Calculated properties

Calculations on Hf<sub>2</sub>S<sub>5</sub>Se<sub>3</sub>Ta<sub>2</sub> (space group P3m1) (at 3 gigapascals) with r2SCAN yield a density of states within about 0.4 eV of the Fermi level of 0.323 states/eV per atom.

Calculations on Cr<sub>5</sub>GaV<sub>6</sub> (space group Immm) with PBEsol yield an elastic Debye temperature of 460.1 K.

Calculations on Ga2SiO5 (space group Pnma) (at 9 GPa) with r2SCAN yield a longest distance from Si to its first shell of neighbours of 1.628 Å and a change in volume of -5.162 %.

Calculations on BrCl<sub>14</sub>P<sub>3</sub> (space group I4/m) with SCAN+rVV10 (remark: doubtful: it includes the strain energy of another functional's geometry) yield a formation energy of -0.8 eV/atom.

Calculations on cubic BaFeO3 (space group Pm-3m) (+2.4% uniaxial strain along [111], other dimensions held) with LDA yield a magnetic moment of 0.7 μB/atom. Experimentally, unstrained BaFeO3 (cubic perovskite, Pm-3m) has a saturation moment per atom of 0.7 μB (powder, in a saturating field, magnetisation).

Calculations on titanium(II) sulfide (space group P-6m2) (at 8 gigapascals) with GFN1-xTB (tight binding) yield a volume of 15 Å³/atom. Measurements on TiS (R-3m) at ambient pressure find a volume of 14.86 Å³/atom (diffraction).

With HSE03, we obtain for AlCuOSe (space group P4/nmm) (at 2 gigapascals) a density of states within about 0.2 eV of the Fermi level of 0.133 states/eV per atom.

With MACE-MPA-0+D3(BJ) (machine-learned potential), we obtain for C<sub>20</sub>H<sub>17</sub>N<sub>3</sub>O<sub>3</sub> (space group P1) (remark: doubtful: it relaxed to a cell whose proportions differ from the given one's by over 8%) a volume of 10 Å³/atom. In the lab, C20H17N3O3 (P1) shows a volume of 10.45 Å³/atom (293 K, diffraction).